First-principles data

HfRuPdGa (I-4m2), (100) surface, 4.2 Å film | HSE06 | density of states within about 0.2 eV of the Fermi level 0.449 states/eV per atom
Ta3W2Mo (P2/m), (100) surface, 5.6 Å film | vdW-DF3-opt2 | work function 4.15 eV
CuGe2P3 (Imm2, orthorhombic), P_i^{×}, 30-atom cell, from the pure elements | BEEF-vdW (remark: doubtful: it includes the strain energy of another functional's geometry) | formation energy 3.26 eV
ordered SnNi2Se0.5S2.5 (Cm, monoclinic) | SevenNet-l3i5 (machine-learned potential) (remark: doubtful: it relaxed to a cell whose proportions differ from the given one's by over 8%) | formation energy -0.35 eV per atom
YGeS (100) surface (I4/mmm, tetragonal), 7.5 Å film | vdW-DF3-opt2 (remark: doubtful: it includes the strain energy of another functional's geometry) | surface energy 1.20 J/m²
Cs2BaI4 (010) surface (C2/m, monoclinic), 7.6 Å film | r²SCAN+D4 | electron affinity 1.96 eV
GaAl3Sb4 (Pm), Pb substituting for Ga, 1 in 4 | PBEsol | theoretical gap between filled and empty levels 0.000 eV
ZrCu2Ga (110) surface (Fm-3m, cubic), 4.3 Å film | PBEsol | surface energy 1.71 J/m²
TaW2MoSi8 (C2/m) | r²SCAN+SOC | density of states within about 0.4 eV of the Fermi level 0.196 states/eV per atom
L21 NbCo2Al, V_Nb^{×}, 32-atom cell, from the pure elements | PBEsol | formation energy 2.83 eV
LaIr2CoAl4 (R-3m, rhombohedral), Rh_Ir, 1 in 8 | LDA (remark: doubtful: it includes the strain energy of another functional's geometry) | substitution energy -0.03 eV
LaPd2Au (001) surface (Pmma, orthorhombic), 6.8 Å film | SOGGA | theoretical band gap 0.00 eV
CoAl11 (P-3m1, trigonal) | PBEsol+DMFT | largest lasting moment of a d shell in the paramagnet 0.337 μB | largest instantaneous moment of a d shell 1.381 μB
V3CrSe8 (R-3m), P substituting for Se (next to 1 Cr and 2 V), 1 in 16 | rVV10 | density of states within about 0.4 eV of the Fermi level 0.635 states/eV per atom | spin polarisation near the Fermi level -8.26 % | net spin moment of the cell 4.131 μB | largest spin moment on one atom 2.244 μB
CaInO2Cl (C2/m, monoclinic) | OFR2 (remark: doubtful) | hole mass (harmonic mean over directions) 4.913 m_e
Hf3AlN2 (P63/mmc, hexagonal), Ge_Al, 1 in 8 | HSE06 | density of states within about 0.4 eV of the Fermi level 0.231 states/eV per atom
Ti2AgAl3 (11-20) surface (P3m1, trigonal), 8.7 Å film | PBEsol | surface energy 1.49 J/m²
SrGaBi (Pnma, orthorhombic) | vdW-DF3-opt1 (remark: doubtful: it includes the strain energy of another functional's geometry) | formation energy -0.60 eV per atom
WPt5 (010) surface (Cmmm, orthorhombic), 17.6 Å film | HSE12s | work function 4.96 eV
AuAg (P-6m2), (11-20) surface, 8.6 Å film | r2SCAN | work function 4.54 eV
NaRaIrH6 (F-43m), (110) surface, 8.4 Å film | PBEsol (remark: doubtful: the cells may differ in a second way, such as a distortion that only some of them made, so their differences needn't come from the stated change) | surface energy 0.40 J/m²
Rh3AuZn4 (Pmmm, orthorhombic), Cd_Au, 1 in 4 | r2SCAN | density of states within about 0.4 eV of the Fermi level 0.297 states/eV per atom
YTiO3 (R3c, rhombohedral) | PBEsol | density 5.238 g/cm³ | mean distance to the nearest neighbour 2.040 Å | lattice constant a 5.432 Å | lattice constant c 13.75 Å | mean distance from Ti to its 6 nearest neighbours 2.027 Å | mean distance from Y to its 6 nearest neighbours 2.294 Å
rock-salt MgO | ωB97X | onset of strong absorption (10 per μm) 11.95 eV | reflectance at 589 nm 3.959 % | refractive index at 589 nm 1.497 | extinction coefficient at 589 nm 0.000 | refractive index at 193 nm 1.547 | extinction coefficient at 193 nm 0.000 [lab value: refractive index 1.736 (fcc, at 589 nm)]
Cu3Sn (P63/mmc, hexagonal), Be_Sn, 1 in 6 | r2SCAN | lattice constant a 5.421 Å | lattice constant c 4.254 Å | mean distance from the doped site to its 12 nearest neighbours 2.564 Å | change in volume per atom -3.596 %
PtNiCu2 (P4mm, tetragonal) | r²SCAN-L (remark: doubtful) | spin polarisation near the Fermi level -23.64 % | largest spin moment on one atom 0.346 μB
Ta2VN3 (R32, rhombohedral) | PBEsol | volume 9.9 Å³ per atom
FeIn2Se4 (I-42m) | HSE12s | largest spin moment on one atom 3.652 μB
Mn2FeGaC (P2/m, monoclinic), N_C, 1 in 6 | HSEsol | density of states within about 0.4 eV of the Fermi level 0.277 states/eV per atom | spin polarisation near the Fermi level 0.65 % | net spin moment of the cell 55.76 μB | largest spin moment on one atom 3.459 μB
AgGaS2 (Pna21) | r2SCAN | theoretical band gap 1.71 eV [lab value: AgGaS2 (Pna21): band gap 2.7 eV (nanostructure, 295 K, optical absorption)]
RhPO5 (C2/c, monoclinic), P_i^{×}, 28-atom cell, from the pure elements | HSE06 (remark: doubtful: it includes the strain energy of another functional's geometry) | formation energy -6.80 eV
MnAl2O4 spinel (Fd-3m, cubic) | r2SCAN (remark: not the ground state; doubtful: two programs disagree under PBEsol) | formation energy -2.99 eV per atom [lab value: formation enthalpy -501.4 kcal/mol (spinel, 298 K)]